Calculated properties

DFT (r2SCAN) run on TiVNb₂N₂ (titanium vanadium niobium nitride) [Imm2], using the TiVMo₂N₂ cell parameters finished: ⟨dNN⟩ = 2.034 Å, average Nb-site bond length (3 nearest neighbors) = 2.087 Å
HSEsol run on AsGaIn₂N₂ [P3m1] finished: calculated bandgap energy = 0.00 eV
WC run on Ti₃Al₅ intermetallic [Cmmm] finished: DOS near EF (about ±0.2 eV) = 0.684 states/eV per atom
GFN1-xTB (tight binding) run on In5PAs4 [I-4] finished: softest optical mode frequency at q = 0 (negative if unstable) = 39.95 cm⁻¹
DFT (r2SCAN) run on CaMgLi intermetallic [I4mm] finished: DOS near EF (about ±0.2 eV) = 0.616 states/eV per atom, avg. Fermi velocity vF = 5.267 10⁵ m/s, polarization-averaged intraband plasma energy = 4.950 eV, intraband plasma energy for polarisation parallel to the basal plane = 5.002 eV, ωp ∥ c = 4.844 eV, product of resistivity and electron mean free path, averaged over directions = 13.30 10⁻¹⁶ Ω m²
DFT (r2SCAN) run on Hf3ZrSn2 [P-4m2] finished: DOS near EF (about ±0.2 eV) = 0.664 states/eV per atom
DFT (PBEsol) run on RbRhTe₂ (rubidium rhodium telluride) [R3m] (remark: doubtful: two programs disagree under PBEsol) finished: formation energy from the elements = -0.57 eV/atom
EAM (force field) run on Pt10CuNi [Imm2] finished: polycrystalline transverse sound velocity = 1.770 km s⁻¹, Debye temperature (elastic) = 244.5 K
BEEF-vdW run on TaNb₆Zn intermetallic [Pm-3] finished: DOS near EF (about ±0.2 eV) = 1.176 states/eV per atom
hybrid DFT (HSE06) run on HgBe7S5Se3 [P3m1] finished: formation energy from the elements = -0.91 eV/atom
SevenNet-0 (machine-learned potential) run on antiperovskite AlCGd₃, biaxially strained by -1.2% in the (001) plane finished: volume = 23.7 A^3/atom
DFT (r2SCAN) run on Cu₂HgSSe₃Ti [Cm], +3% [001]/[010] shear strain finished: calculated smallest valence-to-conduction band gap at the same k-point = 0.437 eV
DFT (r2SCAN) run on Zn₅Cu₄ intermetallic [I4/mmm], external pressure of 12 GPa finished: unit-cell parameter a = 7.861 Å, lattice parameter c = 3.402 Å, density = 9.179 g/cm^3, ⟨dNN⟩ = 2.499 Å, shortest Cu nearest-neighbour distance = 2.496 Å, longest Cu bond length in the first coordination shell = 2.624 Å
MS-B86bl run on Te3SeO8 [C2] finished: calculated bandgap energy = 2.88 eV
HSE06+D3(BJ) run on ZrTiPtS₆ (zirconium titanium platinum sulfide) [P3m1] finished: formation energy from the elements = -1.31 eV/atom
r2SCAN+D4 run on LaAuS₂ (lanthanum gold sulfide) [C2/m] finished: relative permittivity εr (electronic contribution, averaged over directions) = 5.837, directionally averaged long-wavelength refractive index = 2.416
DFT (r2SCAN) run on LaAuZnGa₂ intermetallic [I-4m2] finished: volume = 20.2 A^3/atom
DFT (PBEsol) run on Cs4SSe [R-3m] finished: volume = 44.9 A^3/atom
DFT (r2SCAN) run on BBaTe₃ [P1] finished: calculated bandgap energy = 1.14 eV
PET-MAD-S 1.6+D3(BJ) (machine-learned potential) run on KNa₂CuO₂ (potassium sodium copper oxide) [I4mm] finished: volume = 16.4 A^3/atom
optB88-vdW run on Lu₂InGaN₄ (lutetium indium gallium nitride) [Amm2] finished: hole effective mass (harmonic mean over directions) = 1.169 m0
HLE17 run on ordered Mg₀.₅Cd₀.₅O [R3m], biaxially strained by +1.2% in the (0001) plane finished: calculated bandgap energy = 1.91 eV
DFT (PBEsol) run on c-boron nitride, uniaxial strain ∥ [001]: +2.4% (remark: without LO-TO splitting) finished: highest phonon wavenumber at q = 0 (without LO–TO splitting) = 1035 cm⁻¹; vs measured: unstrained BN (zinc blende, F-43m): highest zone-centre phonon 1055 cm⁻¹ (UV Raman)
rMGGAC run on PtGe [P213] finished: DOS near EF (about ±0.2 eV) = 0.314 states/eV per atom